Calculated properties

Calculations on Zn$_{2}$GeF$_{6}$ (space group P$\bar{3}$1m) with HSE yield a theoretical electronic band gap of 4.91 eV. With HSE, we obtain for K$_{8}$O$_{4}$Br (space group C2/m) a theoretical electronic band gap of 0.00 eV. With HSE, we obtain for double perovskite Ca$_{2}$CrMoO$_{6}$ a theoretical electronic band gap of 1.42 eV. Calculations on Na2CeAg2S4 (space group C2/m) with HSE yield a theoretical electronic band gap of 1.54 eV. With HSE, we obtain for MnFeSbO$_{6}$ (space group P4$_{2}$nm) a theoretical electronic band gap of 2.97 eV. With HSE, we obtain for C$_{15}$H$_{13}$Cl$_{3}$N$_{3}$NdO (space group P$\bar{1}$) (remark: 4f levels left out) a theoretical electronic band gap of 3.53 eV. Calculations on Cs2SbHCl6 (space group Cm) with HSE yield a theoretical electronic band gap of 3.91 eV. Calculations on Ca$_{2}$MnN$_{3}$ (space group C2/c) with HSE yield a theoretical electronic band gap of 1.78 eV. With HSE, we obtain for ZnNbF$_{6}$ (space group P312) a theoretical electronic band gap of 2.35 eV. Calculations on ReSe2Cl12 (space group Fdd2) with HSE yield a theoretical electronic band gap of 2.57 eV. With GW (G₀W₀@r²SCAN), we obtain for TaSbO4 (space group Pnna) a theoretical electronic band gap of 4.66 eV. Experimentally, TaSbO4 (Pna21) has a band gap of 3.7 eV (powder, diffuse reflectance). Calculations on K6OBr2Cl2 (space group C2/m) with HSE yield a theoretical electronic band gap of 2.81 eV. Calculations on V$_{4}$CP$_{2}$N (space group P$\bar{3}$m1) with r²SCAN yield a theoretical electronic band gap of 0.00 eV. With GW (G₀W₀@r²SCAN), we obtain for ZnBeSe$_{2}$ (space group Pna2$_{1}$) a theoretical electronic band gap of 4.12 eV. With HSE, we obtain for ordered Hg$_{0.5}$Cd$_{0.5}$Se (space group Pmn2$_{1}$) a theoretical electronic band gap of 0.61 eV. Calculations on Mg$_{2}$Zn$_{3}$Sn (space group P6$_{3}$/mmc) with r²SCAN yield a theoretical electronic band gap of 0.00 eV.